Calculated properties

We ran r2SCAN+rVV10 on rhombohedral thallium hexafluoroantimonate in #148 and found that its mass density is 5.95 g/cm3, its energy relative to competing phases is -167 meV per atom and its cohesive energy is 3.81 eV atom⁻¹.
When cubic YMgTl<sub>2</sub> in #225 is calculated with PBEsol with the coupling to phonons, the electronic specific heat coefficient γ is 7.92 mJ/(mol K²).
When orthorhombic NaPdH in #63 is calculated with r2SCAN, the E<sub>form</sub> is -0.2 eV atom⁻¹.
When Na2C2O4 in I41/amd is calculated with PBEsol, the atomic volume is 11 Å3/atom. Experimentally, Na2C2O4 (P21/c) has a volume of 11.71 Å³/atom (140 K, diffraction).
When orthorhombic BaPdP<sub>2</sub> in #63 is calculated with r2SCAN+rVV10, the E<sub>form</sub> is -1.0 eV atom⁻¹.
When 1T-ZrS2 in P-3m1 is calculated with r2SCAN, the high-frequency dielectric constant is 8.09. Measurements on ZrS2 (P-3m1) find an electronic permittivity of 9.23 (in the basal plane, infrared reflectivity).
When Tl2ICl in Fm-3m is calculated with G₀W₀@r2SCAN (with r2SCAN's spin-orbit coupling added), the calculated lowest direct energy gap at the G0W0 level including spin–orbit interaction is 2.74 eV and the calculated G0W0+SOC direct–fundamental gap difference is 0.63 eV.
When La2MgNi2 in P4/mbm is calculated with r2SCAN, the Drude plasma frequency calculated with r2SCAN is 3.30 eV, the electrical resistivity of a square nanowire 8 nm wide at room temperature (r2SCAN) is 69.9 μΩ cm, the r2SCAN electron-phonon resistivity at 77 K in the Ziman approximation is 14.68 μΩ cm, the temperature coefficient of resistivity (TCR) due to electron-phonon scattering at room temperature is 0.343 % per K, the electron transport lifetime τ<sub>tr</sub> at room temperature (Drude model, r2SCAN) is 6.5 fs and the maximum-to-minimum directional resistivity ratio from the r²SCAN functional is 1.31.
When trigonal gallium germanium telluride in #164 is calculated with r2SCAN+rVV10, the E<sub>form</sub> is -0.3 eV atom⁻¹.
When monoclinic Cd<sub>5</sub>Te<sub>4</sub>Cl<sub>2</sub> in #15 is calculated with G0W0 with spin-orbit coupling, the calculated bandgap is 1.9 eV.
We ran r2SCAN+rVV10 on hexagonal CaIn<sub>2</sub>P<sub>2</sub> in #194 and found that its net magnetic moment μ is 0.0 Bohr magnetons per atom.
When monoclinic potassium dithiomolybdate in #15 is calculated with HSE06, the calculated E<sub>g</sub> (direct) is 3.07 eV.
When cubic silver oxide in #224 is calculated with r2SCAN, the net magnetic moment μ is 0.0 Bohr magnetons per atom.
When triclinic AlIBr<sub>4</sub>Cl<sub>4</sub> in #1 is calculated with rev-vdW-DF2, the atomic volume is 33 Å3/atom.
We ran HSE06 on AlTaO4 in I41md and found that its calculated E<sub>g</sub> (direct) is 4.31 eV.
We ran PBEsol on monoclinic La<sub>6</sub>RuPt in #11 and found that its mass density is 7.93 g/cm3 and its DOS(E<sub>F</sub>) is 1.23 per eV per atom.
We ran phonons at Γ and the response to a field (r2SCAN+D4) on demicheleite-(Cl) (BiSCl) in Pnma (temperature: 300, bands: hse06, carriers: electrons, doping: 19) and found that its static dielectric constant ε<sub>s</sub> (AMSET input) is 37.9 and its effective polar-mode energy E<sub>po</sub> is 22 meV.
We ran HSE06 on orthorhombic CsHfF<sub>5</sub> in #62 and found that its calculated E<sub>g</sub> (direct) is 9.25 eV.
When hexagonal LiRh<sub>6</sub>Si<sub>4</sub> in #187 is calculated with anisotropic Eliashberg theory in PBEsol, the superconducting transition temperature from anisotropic Eliashberg theory is 0.0 K.
We ran rev-vdW-DF2 on monoclinic YPI in #12 and found that its net magnetic moment μ is 0.0 Bohr magnetons per atom.
When orthorhombic HfGeTe<sub>4</sub> in #36 is calculated with derived from G₀W₀@r2SCAN, the bandgap calculated with G0W0 is 0.85 eV. In the lab, it shows an optical gap of 0.6 eV (assuming an indirect gap, at room temperature, from a Tauc plot of absorption).
When Sc2Ir5GaB2 in P4/mbm is calculated with r2SCAN, the atomic volume is 13 Å3/atom.
When tetragonal Rb<sub>4</sub>PdS in #141 is calculated with r2SCAN+rVV10, the electron effective mass for density of states calculations is 1.44 m₀, the minimum directional electron effective mass is 0.51 m₀, the maximum directional electron effective mass is 0.85 m₀, the energy of the next band above the CBM at the same k-point, relative to the CBM is 0.80 eV, the m*<sub>DOS</sub>,h is 1.78 m₀ and the hole effective mass in the lightest direction is 0.99 m₀.
When rhombohedral Hf<sub>2</sub>NbHS<sub>6</sub> in #160 is calculated with r2SCAN+D4, the electron effective mass for density of states calculations is 2.49 m₀, the minimum energy separation to the next conduction band for states near the CBM is 0.11 eV, the minimum directional electron effective mass is 0.40 m₀, the energy of the next band above the CBM at the same k-point, relative to the CBM is 0.13 eV, the m*<sub>DOS</sub>,h is 1.40 m₀ and the minimum VB1–VB2 splitting over states near the VBM is 0.00 eV.
We ran r2SCAN on hexagonal La<sub>3</sub>CuGeO<sub>7</sub> in #173 and found that its mass density is 6.54 g/cm3, its energy relative to competing phases is 47 meV per atom and its cohesive energy is 6.17 eV atom⁻¹.
When orthorhombic RuSbAs in #31 is calculated with r2SCAN, the E<sub>form</sub> is -0.3 eV atom⁻¹.
We ran r2SCAN on orthorhombic Y<sub>3</sub>Co<sub>2</sub>Ge<sub>3</sub> in #63 and found that its atomic volume is 19 Å3/atom.
When tetragonal CsNaO in #129 is calculated with G0W0 with spin-orbit coupling, the calculated bandgap is 4.1 eV.
When hexagonal Th<sub>2</sub>ScB<sub>6</sub>C<sub>3</sub> in #191 is calculated with r2SCAN, the atomic volume is 11 Å3/atom.
When tetragonal LiBiS<sub>2</sub> in #129 is calculated with r2SCAN+rVV10, averaged at 300 K, the mean hole effective mass m<sub>h</sub>* is 0.26 m₀.
We ran r2SCAN, from the Fermi surface on trigonal TaSeS in #156 and found that its average plasma frequency ω<sub>p</sub> is 4.63 eV.
When 1T-silicon ditelluride is calculated with r2SCAN, the mass density is 5.33 g/cm3, the energy relative to competing phases is 151 meV per atom, the cohesive energy is 3.02 eV atom⁻¹ and the DOS(E<sub>F</sub>) is 0.52 per eV per atom. In the lab, SiTe2 (CdI2 type, P-3m1) shows a density of 4.39 g/cm³ (pycnometry).